Computed values

| Crystal | Symmetry | Case | experiment | Method | Remark | Result |
|---|---|---|---|---|---|---|
| ordered TaNbGe0.5Si0.5 | P4mm, tetragonal | - | - | r²SCAN | - | resistivity times mean free path, ρλ (along c) 19.96 10⁻¹⁶ Ω m² |
| Ga5N2Sb3 | R3m | - | - | HSE | - | calculated band gap 0.00 eV |
| Hg3SeTe2 | I-4m2, tetragonal | -2.25% uniaxial strain along [100] | - | PET-OMAD-S (machine-learned potential) | - | volume 32.4 Å³ per atom |
| AuPbBi | F-43m, cubic | - | - | SCAN+rVV10 | doubtful | density of states within about 0.4 eV of the Fermi level 0.331 states/eV per atom |
| MnNi3 | R-3m, rhombohedral | - | MnNi3 (Pm-3m): ordered moment 3.18 μB (for Mn, ordered alloy, average Mn moment) | AM05 | - | density of states within about 0.4 eV of the Fermi level 1.235 states/eV per atom; spin polarisation near the Fermi level 9.88 %; largest spin moment on one atom 3.153 μB |
| HfNi3 | Pm-3m, cubic | - | - | GGA-PBEsol | - | Poisson's ratio (Hill average) 0.311; longitudinal speed of sound in a polycrystal 5.179 km/s; transverse speed of sound in a polycrystal 2.711 km/s; elastic Debye temperature 389.4 K |
| Cu3Ag | I4/mmm, tetragonal | - | - | r²SCAN | - | volume 12.9 Å³ per atom |
| skippenite (Bi2Se2Te) | R-3m, rhombohedral | -0.75% biaxial strain in the (0001) plane | unstrained Bi2Se2Te (R-3m): volume 29.43 Å³/atom (diffraction) | SCAN+rVV10 | - | volume 30.4 Å³ per atom |
| AuZnGa | P-62m, hexagonal | - | - | r²SCAN | - | volume 16.7 Å³ per atom |
| Au3TaSSe3 | R3m | - | - | PET-MAD-S 1.6+D3(BJ) (machine-learned potential) | - | bulk modulus 46 GPa |
| yuanjiangite (AuSn) | - | +2.4% biaxial strain in the (0001) plane | - | TASK | - | density of states within about 0.2 eV of the Fermi level 0.300 states/eV per atom; mean Fermi velocity 12.85 10⁵ m/s |
| InAl4P4Sb | R3m | - | - | r²SCAN | - | lattice constant a 4.028 Å; lattice constant c 49.43 Å; density 3.359 g/cm³; mean distance to the nearest neighbour 2.402 Å; shortest distance from P to its first shell of neighbours 2.356 Å; longest distance from P to its first shell of neighbours 2.511 Å |
| KSnH | P21/m | - | - | HSE | - | calculated band gap 0.89 eV |
| BaNi2Ge2O7 | I4/mmm | - | - | SevenNet-0 (machine-learned potential) | not the ground state | volume 11.3 Å³ per atom |
| ordered LaGaTe0.5Se1.5 | Pm, monoclinic | - | - | r²SCAN | - | volume 26.1 Å³ per atom |
| MgAgAs-type ScAuSn | - | at 1.5 GPa | ScAuSn (F-43m) at ambient pressure: a = 6.419 Å (X-ray diffraction) | GGA-PBEsol | - | lattice constant a 6.384 Å; density 9.205 g/cm³; mean distance to the nearest neighbour 2.764 Å; shortest distance from Au to its first shell of neighbours 2.764 Å; longest distance from Au to its first shell of neighbours 2.764 Å; change in volume -1.388 % |
| lead tetrafluoride | I4/mmm, tetragonal | - | - | HSE06@PBE | - | calculated band gap 3.70 eV |
| tellurium dioxide | Fdd2, orthorhombic | +2% biaxial strain in the (001) plane | unstrained TeO2 (alpha-TeO2 (paratellurite), P41212): smallest direct gap 3.79 eV (powder, diffuse reflectance spectroscopy) | PBE0 | - | calculated smallest direct gap 5.712 eV |
| InAl5P6 | P3m1 | - | - | GGA-PBEsol | - | volume 21.2 Å³ per atom |
| InBiO4 | P2/c | +3% biaxial strain in the (001) plane | - | PET-OMAD-S (machine-learned potential) | without LO-TO splitting | top optical phonon 608 cm⁻¹ |
| CsRb2CeCl6 | R3, rhombohedral | - | - | PBE0 | - | calculated band gap 5.69 eV |
| Pb4SnS5 | I4/mmm, tetragonal | - | Pb0.8Sn0.2S (alloy, Pnma): band gap 1.22 eV (295 K, diffuse reflectance) | revTPSS | doubtful: the gap is so narrow that the bands may be crossed or inverted | calculated band gap 0.05 eV |
| Ga3SbN3As | P3m1, trigonal | - | - | r²SCAN | - | volume 14.8 Å³ per atom |
| Ti2InN | R-3m, rhombohedral | on the lattice of Hf2InN | - | HSE12s | - | density of states within about 0.2 eV of the Fermi level 0.496 states/eV per atom; mean Fermi velocity 3.497 10⁵ m/s |